DFT results

compound, space group, functional, result, experiment
Zr3V3C5N, P4/mmm, r²SCAN+D3(BJ), formation energy from the elements -0.74 eV/atom, -
wolframite-type MgWO4, P2/c, PBEsol, V/N 10.9 Å³/atom, volume 11.00 Å³/atom (diffraction)